DFT results

Formula, Symmetry, Case, Theory, Remark, Result, measured
La2AsSe, "I41/amd, No. 141", -, MS1, -, density of states within about 0.2 eV of the Fermi level 0.388 states/eV per atom, -
(0 1 0)-oriented IrPTe surface, "Pmn21, No. 31", 14.7 Å thin film, SOGGA, -, surface energy 1.6 J/m2, -
BaRh2Zn2, "I4/mmm, No. 139", -, PET-OMat-S (machine-learned potential), doubtful: the cell is unstable against strain in DFT, elastic constant C44 2.81 GPa; Poisson's ratio (Hill average) 0.363, -
(11-20)-oriented ordered Hf2CSi0.5Ge0.5 surface, "P-6m2, No. 187", 6.5 Å thin film, HSE03, doubtful: the cell's symmetry or starting geometry may have kept it from a lower structure, work function 3.3 eV, -
ordered Hf0.25Zr0.75O2, "Cm, No. 8", "neutral point defect V_Zr (site 3 of 3), supercell size: 36 atoms", HSE06, doubtful: this method may have relaxed the cell to another structure than the given one, calculated widest gap near the Fermi level 3.026 eV; calculated gap between filled and empty levels 2.307 eV; net spin moment of the cell 2 μB; largest spin moment on one atom 0.772 μB, -
W3VS7Se, "Pm, No. 6", "neutral point defect Vac_S (site 1 of 7), supercell size: 24 atoms", LDA, -, density of states within about 0.4 eV of the Fermi level 0.290 states/eV per atom; net spin moment of the cell 0.005 μB; largest spin moment on one atom 0.001 μB; spin polarisation near the Fermi level -1.22 %, -
ordered In0.75Ga0.25P0.75As0.25, "P3m1, No. 156", "neutral point defect V_As, 32-atom supercell, referenced to the pure elements", PBEsol, doubtful, formation energy 2.0 eV, -
YZnFeO6, P312, -, r2SCAN, -, largest spin moment on one atom 2.454 μB, -
(0 1 0)-oriented ordered Cd0.2Zn0.8Se0.6Te0.4 surface, "Imm2, No. 44", 6.3 Å thin film, vdW-DF-C09, -, electron affinity 3.8 eV, -
Zn3CoF8, "C2/m, No. 12", -, LDA, -, largest spin moment on one atom 2.597 μB, -
Sr2Mn2SnO8, C2/m, "(110) surface, 10.4 Å film", HSE06, -, mean distance to the nearest neighbour 1.945 Å; distance between the film's outermost nuclei 8.752 Å; shortest distance between two atoms 1.686 Å, -
Pt3Zn2, "R-3m, No. 166", -, BEEF-vdW, doubtful: it includes the strain energy of another functional's geometry, formation energy -0.3 eV/atom, -
IrCo7, "R-3m, No. 166", -, r2SCAN, -, formation energy 0.0 eV/atom, -
(11-20)-oriented ordered Ga0.25Al0.75As0.5Sb0.5 surface, "P3m1, No. 156", 10.4 Å thin film, r2SCAN, -, electron affinity 3.9 eV, -
(11-20)-oriented KAgF6 surface, "R-3m, No. 166", 11.5 Å thin film, r2SCAN, -, ionization potential 10.0 eV, -
IrGa2O6, "Pnnm, No. 58", -, r2SCAN+D3(BJ), -, formation energy -1.4 eV/atom, -
Sr3AlO4H, I4/mcm, -, HSEsol, -, calculated widest gap near the Fermi level 5.894 eV; calculated gap between filled and empty levels 5.894 eV, -
TlHgInBr6, "P312, No. 149", -, LAK, doubtful: it includes the strain energy of another functional's geometry, formation energy -1.0 eV/atom, -
WRu2Zn, "Fm-3m, No. 225", "neutral point defect V_Zn, supercell size: 32 atoms", HSE12s, -, density of states within about 0.4 eV of the Fermi level 0.223 states/eV per atom, -
ordered AlAs0.75Sb0.25, "P3m1, No. 156", "neutral point defect As_Sb (site 2 of 2), 64-atom supercell, referenced to the pure elements", PBEsol, -, formation energy -0.8 eV, -
ordered Co6Hf0.5Ti0.5Si4, "P-6m2, No. 187", -, PET-OMat-S (machine-learned potential), -, elastic constant C44 129.9 GPa; highest zone-centre vibration of the computed cell 457.1 cm⁻¹; Poisson's ratio (Hill average) 0.279; longitudinal speed of sound in a polycrystal 6.864 km/s; transverse speed of sound in a polycrystal 3.803 km/s; elastic Debye temperature 554.4 K, -
(1 1 0)-oriented Ti2TaGe surface, "P4/mmm, No. 123", 4.7 Å thin film, HSE12+SOC, doubtful: it includes the strain energy of another functional's geometry, surface energy 2.1 J/m2, -
NiAs-type TiSe, -, "point defect Fe_Ti, 1 out of 18", PBEsol, -, substitution energy 2.5 eV, -
famatinite-type Cu3SbSe4, -, "point defect Pt_Sb, 1 out of 4", HSE12, -, density of states within about 0.4 eV of the Fermi level 0.135 states/eV per atom, -
Co2AlSi, "Fm-3m, No. 225", -, WC, -, magnetic moment 0.3 μB/atom, -
HfIrGe, P63mc, "(10-10) surface, 11.0 Å film", HSE06, -, calculated band gap 0.0 eV, "bulk HfIrGe (Pnma): band gap 0 eV (a metal, no gap)"
(1 0 0)-oriented MgYSc surface, "P4/nmm, No. 129", 6.7 Å thin film, r2SCAN, -, work function 3.1 eV, -
Hf3ZrC4, P4/mmm, "neutral Zr vacancy, 32-atom cell", HISS, -, density of states within about 0.4 eV of the Fermi level 0.152 states/eV per atom, -
InAlPSb, P3m1, -, PBEsol, -, elastic constant C44 22.36 GPa; Poisson's ratio (Hill average) 0.291; Vickers hardness (empirical estimate) 4.297 GPa; longitudinal speed of sound in a polycrystal 4.638 km/s; transverse speed of sound in a polycrystal 2.517 km/s; elastic Debye temperature 277.9 K, -
TaIr4Al5, "P4/mmm, No. 123", -, HSE06, -, calculated band gap 0.0 eV, -
BaLaF5, "C2/c, No. 15", "neutral point defect V_F (3-fold site), supercell size: 28 atoms", HSE06, -, mean outward shift of the defect site's first shell of neighbours 0.009 Å; largest shift of a host atom 0.224 Å, -
(0 0 1)-oriented LaCoO3 surface, "Pnma, No. 62", 10.8 Å thin film, HSE06, -, ionization potential 6.3 eV, -